Computed values

Formula & Space group & Case & observed & Functional & Remark & Result \\
\hline
PbMgF$_{6}$ & R$\bar{3}$ & - & - & r2SCAN & - & formation energy -2.76 eV/atom \\
NdMg$_{2}$Ni & Cmcm & - & - & r2SCAN & - & density 4.59 g/cm³; energy above competing phases 35 meV/atom; states at Fermi level 0.55 per eV per atom \\
Ag & Fm-3m & (111) surface & work function 4.53 eV ((111) face, recommended value from a review of measurements) & r2SCAN+rVV10 & - & work function 4.52 eV \\
Li$_{2}$TiS$_{2}$ & P$\bar{3}$m1 & - & - & r2SCAN & - & net magnetic moment 0.00 μB/atom \\
600 °C-annealed ZnSe with a ZnS content of 42% and nitrogen doping of 10^15.6 cm⁻³ (growth conditions: 600 °C, anion share 0.35, 10^0 bar hydrogen) & - & - & - & VASP (PBEsol with hybrid band edges) & hydrogen from H2 or its compound with the anion, whichever gives it the lower chemical potential & log10 of the holes per cm³ 15.53; log10 of the compensating charge per cm³ 13.63; supersaturation -0.259 eV \\
ordered Ba$_{0.5}$Ca$_{0.5}$Se & R$\bar{3}$m & - & - & HSE06 & - & theoretical least direct gap 3.31 eV \\
Ba$_{5}$NiPd$_{3}$Cu & P6$_{3}$mc & - & - & r2SCAN & - & density 6.19 g/cm³; cohesive energy 3.44 eV/atom; states at Fermi level 0.44 per eV per atom \\
Sr$_{4}$ScAl$_{3}$O$_{10}$ & Pnc2 & - & - & r2SCAN & - & net magnetic moment 0.00 μB/atom \\
Sr2MnFeO6 & P4/mmm & neutral O vacancy, O-rich & - & r2SCAN+U & - & formation energy 0.46 eV \\
Rb$_{3}$Ba$_{5}$Au$_{10}$Sn$_{2}$ & R$\bar{3}$m & - & - & PBE & - & net magnetic moment 0.00 μB/atom \\
TmRhSi$_{3}$ & Cmmm & - & - & r2SCAN & - & energy above competing phases 43 meV/atom; states at Fermi level 0.36 per eV per atom \\
Li5SiN3 & C2/m & - & - & r2SCAN & - & theoretical band gap 3.01 eV \\